| Crystal | Symmetry | observed | Method | Calculated VBM–CBM gap [eV] |
|---|---|---|---|---|
| orthorhombic BaAg2S2 | No. 62 | - | HSE06+D3 | 1.45 |
| orthorhombic I TiO2 | - | band gap 3.2 eV (brookite, approximate) | r2SCANh | 3.37 |
| monoclinic (NO)(PF6) | No. 4 | - | DFT-HSE06 | 4.81 |
| hexagonal CaZrO2 | No. 194 | - | DFT-r2SCAN | 0.98 |
| trigonal Mg2AsI3Br4 | No. 147 | - | DFT-HSE06 | 3.29 |
| argutite (GeO2) | - | band gap 4.68 eV (rutile, 10 K, optical absorption) | DFT-HSE06 | 3.82 |
| cubic Zr3SnO8 | No. 215 | - | DFT-HSE06 | 5.78 |
| orthorhombic PbSn5O12 | No. 65 | - | r2SCAN+rVV10 | 1.15 |
| SrCu2SiTe4 | I-42m | - | DFT-HSE06 | 1.13 |
| monazite-type CaSO4 | - | - | r2SCAN+rVV10 | 6.77 |
| ScAlO3 | R3c | - | DFT-HSE06 | 6.65 |
| trigonal MgGeTeO6 | No. 149 | - | G0W0 with spin-orbit coupling | 2.94 |
| triclinic KBiCl4 | No. 2 | - | DD-r2SCANH with spin-orbit coupling | 4.76 |
| MgB2O4 | I-4 | - | DFT-HSE06 | 8.59 |
| triclinic Y2Sc2Te3Se2S2 | No. 2 | - | r2SCANh | 0.87 |
| tetragonal CdBe4Te5 | No. 115 | - | DFT-HSE06 | 2.20 |